First-principles data

LaFeO3 perovskite (Pnma)
functional: rev-vdW-DF2
magnetic moment per atom: 0.60 μ_B/atom
observed: saturation moment per atom 0.0088 μB (orthorhombic perovskite, single crystal, in a saturating field, weak ferromagnetic moment of canted antiferromagnet, bulk)

B1 SrS
functional: DFT-PBE
length of lattice vector a: 6.061 Å
observed: a = 6.019 Å

Ti3O5(OH)2 (C2/m)
functional: PBE0
atomic volume: 11.7 Å³ per atom
observed: volume 11.31 Å³/atom (300 K, diffraction)

intermetallic Pd2TiIn (Fm-3m)
functional: r2SCAN0
atomic volume: 16.4 Å³ per atom

ErCl3 (C2/m)
functional: DFT (LDA)
length of lattice vector a: 6.657 Å
b lattice parameter: 11.453 Å
unit-cell edge length c: 6.152 Å
β angle: 110.92 deg

vulcanite CuTe (Pmmn)
functional: revTPSS
atomic volume: 22.3 Å³ per atom
observed: volume 21.37 Å³/atom (diffraction)

β-K3AlF6
functional: DFT-r2SCAN
length of lattice vector a: 13.248 Å
unit-cell edge length c: 8.560 Å

Sr2SnSe5 (strontium tin selenide) (P21212)
functional: vdW-DF-cx
length of lattice vector a: 12.082 Å
b lattice parameter: 16.416 Å
unit-cell edge length c: 8.531 Å
observed: a = 12.028, b = 16.541, c = 8.611 Å (293 K, diffraction, on the paper's own axes)

KCu4AsS4 (P21)
functional: LAK
formation energy: -0.52 eV per atom

jadarite (NaLiHSiB3O8)
functional: DFT-HSE06
length of lattice vector a: 6.779 Å
b lattice parameter: 13.852 Å
unit-cell edge length c: 7.729 Å
β angle: 124.39 deg

LiClO4 (Pnma)
functional: PET-MAD (a learned potential that was trained on r2SCAN), at its own relaxed structure and not DFT's
atomic volume: 11.7 Å³ per atom
observed: volume 12.05 Å³/atom (diffraction)

TmZn (Pm-3m)
functional: revPBE+D3
length of lattice vector a: 3.460 Å
observed: a = 3.515 Å (CsCl type, X-ray powder diffraction)

Ba3ThSe7 (barium thorium selenide) (Imm2), structure relaxed with r2SCAN+rVV10
functional: r2SCAN0
computed direct gap Eg^dir: 2.64 eV

Pb4Ga4GeS12 (P-421c)
functional: r2SCAN+D3
formation energy: -0.74 eV per atom

alpha-Mg3Sb2
functional: BEEF-vdW
formation energy: -0.35 eV per atom
observed: formation enthalpy -71.74 kcal/mol (α, 298 K)

full-Heusler Ni2MnSn
functional: B3LYP
atomic volume: 14.4 Å³ per atom
observed: volume 13.85 Å³/atom (diffraction)

BaDy2CuO5 (Pnma)
functional: r2SCAN0
remark: in its own antiferromagnetic order; 4f moments left out
magnetic moment per atom: 0.00 μ_B/atom

LaB6 (lanthanum boride) (Pm-3m)
functional: rVV10
length of lattice vector a: 4.164 Å
observed: a = 4.145 Å

skutterudite LaOs4Sb12
functional: PBE+D3
length of lattice vector a: 9.318 Å
observed: a = 9.303 Å (X-ray diffraction)

orthorhombic TbMnO3
functional: PBE+D3
remark: the highest of several in any direction
νLO(Γ): 666 1/cm

InN (indium nitride)
functional: B3LYP
computed direct gap Eg^dir: 0.87 eV
observed: band gap 0.7 eV (approximate)

Tl2TeBr6 (P4/mnc)
functional: r2SCAN+rVV10, corrected for spin-orbit coupling
formation energy: -0.64 eV per atom

CrBr3 (chromium bromide) (R-3)
functional: revTPSS
remark: it relaxed far from the starting structure
magnetic moment per atom: 0.75 μ_B/atom
observed: saturation moment per atom 0.7125 μB (single crystal, 2 K, magnetometry)

FePS3 (C2/m)
functional: HSEsol
length of lattice vector a: 5.892 Å
b lattice parameter: 10.236 Å
unit-cell edge length c: 6.922 Å
β angle: 106.48 deg
observed: a = 5.947, b = 10.3, c = 6.722 Å (monoclinic C2/m layered, diffraction, on the paper's own axes)